Calculated properties

PBE+D3(BJ) gives BiSb3SeTe5 (Cm) a calculated HOMO-LUMO energy gap ΔEHL of 0.032 eV.
LDA gives the (010) surface of PtPdSi2 (P21/m) (3.6 Å film) an electron work function of 5.1 eV.
PBE0@PBE predicts that a two-dimensional crystal of rhombohedral BiSbTe3 (R3m) (2-layer slab) has a calculated band-gap energy of 1.1 eV.
LDA gives Fe substituting for Ni in NiSnSb2 (R3m) (1 in 7) a DOS within ~0.4 eV of EF of 0.573 states/eV per atom.
GGA-PBEsol predicts that the (110) surface of AuPt (P4/mmm) (9.9 Å film) has a DOS within ~0.2 eV of EF of 0.884 states/eV per atom.
When bulk CsCl (Pm-3m) is measured, the band gap is 8.3 eV. HSE gives the (001) facet of β-cesium chloride (film 13.8 angstroms in thickness) a calculated band-gap energy of 5.8 eV.
GGA-PBE predicts that the point defect P_Al^0 (next to 4 P) in tetragonal ordered AlP0.75As0.25 (P-4m2) (+1.5% biaxial (001) strain, 32-atom supercell, elemental reference states) (remark: doubtful) has an E_form of 2.9 eV.
PW91 predicts that a (11-20) film of ZnSiAsSb (about 8 Å thick (on the ordered crystal's own axes), with Bi for the outermost As) has an E_vac − E_CBM of 4.3 eV.
r²SCAN gives Mo4S5TeSe2 (Pm) a mh* (harmonic average over directions) of 0.846 m₀.
optB88-vdW gives the point defect Va_Si^0 in cubic PtHfSi (F-43m) (24-atom host supercell) a calculated maximum gap around the Fermi energy of 0.604 eV and a calculated HOMO-LUMO energy gap ΔEHL of 0.000 eV.
r²SCAN gives the (001) facet of alpha-strontium disilicide (film 6.5 angstroms in thickness) a ⟨dNN⟩ of 2.625 Å, a film thickness t from the outermost nuclear positions of 5.189 Å and a minimum nearest-neighbour distance of 2.336 Å.
GGA-PBE gives the (11-20) surface of Al2CS (R3m) (3.4 Å film) a calculated band-gap energy of 0.0 eV.
GGA-PBEsol predicts that the (100) facet of orthorhombic ordered Mg0.5Zn0.5 (Pmmn) (film 7.8 angstroms in thickness) has a surface energy of 1.0 J/m².
HSE gives a two-dimensional crystal of trigonal ScGe2SbSe5 (P3m1) (2-layer slab) (remark: doubtful: the step to a band edge, which was taken from another method's bands, may not hold here) an electron work function of 6.4 eV.
Experiment gives bulk Bi2Te2S (R-3m) a band gap of 0.22 eV (polycrystal, from the Seebeck coefficient against temperature). LDA predicts that a two-dimensional crystal of rhombohedral Bi2Te2S (R3m) (2-layer slab) has a calculated smallest direct gap of 0.511 eV.
PET-OMat-S (machine-learned potential) predicts that tetragonal NiCo4Fe5 (P4/mmm) has an E_form of 0.0 eV per atom.